1. layered LiTiO2(11-20) slab [R-3m], 4.3 Å thin film: PBEsol electronic density of states near the Fermi level (within about 0.2 eV) 0.166 states/eV per atom
2. La2AlGaO6 [R-3]: PBEsol relative permittivity ε_r (electronic contribution, averaged over directions) 4.763, orientationally averaged refractive index in the long-wavelength limit 2.183, birefringence Δn (n_e − n_o) -0.041
3. Hf3ZrS8 [C2/m], neutral S vacancy (site 4 of 4), 24-atom cell, from the pure elements: MACE-MPA-0 (machine-learned potential) (remark: doubtful: it includes the strain energy of another functional's geometry) defect formation enthalpy ΔH_f 2.88 eV
4. MgZnCl4, sheet: PBEsol IP 7.86 eV
5. ZrPtSb2Br2 [Pm], sheet, 1 layer: rVV10 (remark: doubtful: the cells may differ in a second way, such as a distortion that only some of them made, so their differences needn't come from the stated change) nearest-neighbor distance averaged over all atoms 2.719 Å, thickness d from the bottommost to the topmost atom 4.920 Å, a-axis length 3.591 Å, unit-cell parameter b 6.156 Å
6. ReO3-type AlF3: PBEsol volume 11.7 Å³/atom [measured: AlF3 (R-3c): volume = 10.90 Å³/atom (diffraction)]
7. AlB2 [P6/mmm]: PET-MAD-S 1.6 (machine-learned potential) heat of formation -0.04 eV atom⁻¹ [measured: formation enthalpy = -66.94 kJ/mol, or -0.2313 eV/atom (298 K)]
8. ordered GeS0.5Se0.5 [P2_1/m], 2D form, 3 layers thick: optB88-vdW IP 4.91 eV [measured: GeS0.5Se0.5 (alloy, Pnma): ionisation energy = 5.6 eV (XPS)]